First-principles data

## strontium tungstate (SrWO₄) (space group Cmc2₁), (110)-oriented surface, 11.2 Å film
HISS results
remark: doubtful: the cells may differ in a second way, such as a distortion that only some of them made, so their differences needn't come from the stated change
calculated E_gap: 5.38 eV

## Rb2GeClBr3 (space group Immm), (100) surface, 5.2 Å film
r²SCAN results
IP: 4.97 eV

## wurtzite cadmium telluride, neutral vacant Te site (Va_Te), 36-atom cell
HSE06@PBE results
calculated largest gap near E_F: 1.695 eV
calculated HOMO-LUMO energy gap ΔE_HL: 1.695 eV
experiment: CdTe (P63mc): band gap = 1.47 eV (film, UV-Vis absorption)

## M'-YTaO4 (space group P2/c), Cd substituting for Y, 1 in 4
r²SCAN results
calculated largest gap near E_F: 4.481 eV
calculated HOMO-LUMO energy gap ΔE_HL: 0.000 eV
experiment: undoped YTaO4 (P2/c): band gap = 5.1 eV (powder, absorption edge and luminescence excitation)

## zinc gallate spinel, Zn-site Hf (Hf_Zn), 25% Hf
rev-vdW-DF2 results
calculated largest gap near E_F: 2.095 eV
calculated HOMO-LUMO energy gap ΔE_HL: 0.000 eV

## TiPdNiSn (space group F-43m), neutral Ni-on-Pd antisite, 32-atom cell
PBEsol+DMFT results
highest long-lived on-site d-electron moment in the paramagnetic (PM) phase: 0.157 μ_B
maximum equal-time d-shell moment: 1.633 μ_B

## Ti-Co-Ni-Ga compound TiCoNiGa (space group F4̄3m), (110)-oriented surface, 6.1 Å film
r²SCAN results
remark: doubtful
vacuum work function: 4.40 eV

## zinc silicate phase II, Si-site Mo (Mo_Si), 1 in 6
r2SCAN+rVV10 results
substitutional energy: 5.06 eV

## IrO2 (space group Pa-3), As substituting for O, 1 in 16
GGA-PBEsol results
substitutional energy: 3.59 eV

## Zn3Al (space group I4/mmm), In substituting for Al, 1 in 8
r2SCAN+D3(BJ) results
density of states within about 0.4 eV of the Fermi energy: 0.302 states/eV per atom

## Ti-Ag-Cu compound Ti₂AgCu₃ (space group P3m1), (112̄0)-oriented surface, 5.4 Å film
HSE results
density of states within about 0.2 eV of the Fermi energy: 0.559 states/eV per atom

## Rb₂PdSe₂ (rubidium palladium selenide) (space group Immm)
r²SCAN results
E_form: -1.05 eV per atom